V6AlP (Pm-3) / SevenNet-l3i5 (machine-learned potential) / bulk elastic modulus: 178 GPa
trigonal CaMg2Bi2 (#164) / LDA / bulk elastic modulus: 42 GPa [experiment: bulk modulus 37 GPa (synchrotron XRD in a diamond anvil cell)]
Li2Pt7Pd7 (Cm) / PET-OMat-S (machine-learned potential) / bulk elastic modulus: 171 GPa
tetragonal Sr3ZrTi2O9 (#123) / rigid-ion Morse (force field) / bulk elastic modulus: 173 GPa
rhombohedral zinc tin nitride (#166), at the lattice parameters of ZnGeN2 / LDA / bulk elastic modulus: 379 GPa
cubic ordered Mg0.75Zn0.25O (#221) / PET-OMAD-S (machine-learned potential) / bulk elastic modulus: 173 GPa
tetragonal MoGeSi (#107) / PET-OMat-S (machine-learned potential) / bulk elastic modulus: 175 GPa
hexagonal Hf4GeAlC2 (#187) / SevenNet-l3i5 (machine-learned potential) / bulk elastic modulus: 138 GPa
orthorhombic W5HfSi9 (#42) / PET-OMat-S (machine-learned potential) / bulk elastic modulus: 201 GPa
trigonal In3PBi2 (#156) / PET-OMat-S (machine-learned potential) / bulk elastic modulus: 34 GPa
hexagonal Pb3SeTe2 (#187) / PBEsol / bulk elastic modulus: 46 GPa
tetragonal HfSiC2 (#115) / PBE / bulk elastic modulus: 167 GPa
CuAl3 (P4/mmm) / LDA / bulk elastic modulus: 101 GPa
face-centered cubic gold / optB86b-vdW / bulk elastic modulus: 159 GPa [experiment: bulk modulus 167 GPa (fcc, ultrasonic)]
cubic tantalum metal (#229) / r2SCAN / bulk elastic modulus: 201 GPa [experiment: bulk modulus 200 GPa (298 K, isothermal)]
cubic strontium titanium oxide (#221), at the lattice parameters of BaTiO3 / PBE / bulk elastic modulus: 126 GPa [experiment: unstrained SrTiO3 (Pm-3m): bulk modulus 179 GPa]